DFT results

crystal & space group & case & expt. & theory & remark & result \\
\hline
Mn5Co4Ni & P4/mmm & - & - & PBEsol & - & mean density of states in a window of roughly ±0.2 eV centred on E_F 0.844 states/eV per atom; electron spin polarization in an energy window around E_F 63.20 %; largest atomic spin magnetic moment 3.161 Bohr magnetons \\
Sn7Si5 & P3m1 & - & - & LAK & - & mean density of states in a window of roughly ±0.4 eV centred on E_F 0.077 states/eV per atom \\
GaP & - & lattice fixed to that of GaAs & unstrained GaP (F-43m): highest zone-centre phonon 364.8 cm⁻¹ (far-infrared ellipsometry) & r2SCAN & without LO-TO splitting & highest optical phonon frequency at Γ 311 cm-1 \\
HfO2 & - & atomically thin sheet & - & HSE06 & - & VBM depth below vacuum 9.04 eV \\
Sn2ZrTiO6 & P4/mmm & - & - & SevenNet-l3i5 (machine-learned potential) & - & softest optical mode frequency at q = 0 (negative if unstable) -300.0 cm-1 \\
BaPbTi2O6 & I4mm & (001) biaxial strain, ε = +1.6% & - & LDA & doubtful & hole eff. mass (directional harmonic avg.) 0.939 m₀ \\
AlCu & Cmmm & - & AlCu (body-centered orthorhombic): density 5.13 g/cm³ & PBEsol & - & mass density 5.589 g/cm^3; average nearest-neighbor distance 2.499 Å; cell length a 2.800 Å; b 4.641 Å; lattice parameter c 4.140 Å; mean bond length between the Al site and its 14 nearest neighbours 2.777 Å \\
PbSnSTe & Pmm2 & +3% biaxial strain in the (001) plane & - & mBJ & - & calculated minimum direct energy gap 0.547 eV \\
In2Ga2SeTe3 & Fmm2 & under 3 GPa & - & MACE-MPA-0 (machine-learned potential) & - & V/N 27.6 A^3/atom \\
wurtzite InSb & P63mc & - & - & PET-OMat-S (machine-learned potential) & - & softest optical mode frequency at q = 0 (negative if unstable) 30.61 cm-1 \\
PbZrO3 & Pm-3m & lattice fixed to that of PbTiO3 & - & PBEsol & - & hole eff. mass (directional harmonic avg.) 0.374 m₀ \\
ZrSnS4 & - & atomically thin sheet, ε_biax = +0.5% in plane & - & PBEsol & - & conduction band minimum below the vacuum level 6.44 eV \\
Ga4N3Sb & P3m1 & under 1 GPa & - & rev-vdW-DF2 & - & mean density of states in a window of roughly ±0.2 eV centred on E_F 0.141 states/eV per atom \\
Zr5HfCN5 & P3m1 & - & - & PET-OMAD-S (machine-learned potential) & - & elastic constant C44 175.5 GPa \\
HfNbCl6 & Fm-3m & - & - & PBEsol & doubtful & V/N 28.6 A^3/atom \\
AlB7N8 & P-6m2 & under 3 GPa & - & r2SCAN+D3(BJ) & - & cell length a 2.594 Å; lattice parameter c 25.15 Å; mass density 2.432 g/cm^3; average nearest-neighbor distance 1.498 Å; distance from aluminum to the closest atom in its first coordination shell 1.498 Å; longest Al bond length in the first coordination shell 1.498 Å \\
Ba3ZnP2S & P4/mmm & under 1.5 GPa & - & PBE & - & cell length a 4.601 Å; lattice parameter c 10.79 Å; mass density 4.154 g/cm^3; average nearest-neighbor distance 2.726 Å; distance from barium to the closest atom in its first coordination shell 3.094 Å; longest Ba bond length in the first coordination shell 3.255 Å \\
Mn2IrCoGe2 & P-6m2 & - & - & optB88-vdW & - & total magnetic moment per atom 0.99 μ_B/atom \\
Pt2Ni2GeSi3 & P4mm & (001) biaxial strain, ε = +2% & - & PBE & - & V/N 14.2 A^3/atom \\
W5Ge3 & P63/mcm & (0001) biaxial strain, ε_∥ = +2.25%, ε_⊥ = 0 & - & r2SCAN & - & mean density of states in a window of roughly ±0.4 eV centred on E_F 0.700 states/eV per atom \\
Li3Mn2Ni5O12 & C2 & - & - & PBE+U & - & formation energy -1.54 eV per atom \\
SrMgMn2O5 & Pmmm & - & - & PBEsol & not the ground state & mean density of states in a window of roughly ±0.2 eV centred on E_F 0.139 states/eV per atom; largest atomic spin magnetic moment 3.169 Bohr magnetons \\
Sb2SeTe2 & - & sheet, -1.5% uniaxial strain along a shortest lattice vector & - & PBE0@PBE & doubtful & conduction band minimum below the vacuum level 3.74 eV \\
TiBiO3 & Pm-3m & - & - & PW91 & - & total magnetic moment per atom 0.00 μ_B/atom \\
BaZnOS & Cmcm & -3% strain applied along the [100] axis & - & HSE06 & - & calculated minimum direct energy gap 3.808 eV \\
BN & P-6m2 & (0001) biaxial strain, ε = +2% & unstrained BN (hexagonal, AA' stacking, P63/mmc): highest zone-centre phonon 1366 cm⁻¹ (Raman spectroscopy) & GFN1-xTB (tight binding) & without LO-TO splitting & highest optical phonon frequency at Γ 1140 cm-1 \\
Tl3Cu5O4 & C2 & - & - & PBE0 & - & calculated minimum direct energy gap 2.141 eV \\
Li2BaSrH6 & P4/mmm & - & - & PBE & - & calculated minimum direct energy gap 1.994 eV \\
Fe2PtPd & I4/mmm & - & - & PBEsol & - & total magnetic moment per atom 1.62 μ_B/atom \\
L12 Ni3Si & - & - & - & GFN1-xTB (tight binding) & - & softest optical mode frequency at q = 0 (negative if unstable) -43.29 cm-1 \\
ScInN2 & C2/m & -0.8% biaxial strain in the (001) plane & - & PBEsol & - & longest Sc bond length in the first coordination shell 2.304 Å; out-of-plane strain ε_⊥ for the (001) orientation 0.512 % \\
Zn2GaIn3O8 & R-3m & - & - & PBEsol+U & - & calculated electronic band gap 1.44 eV \\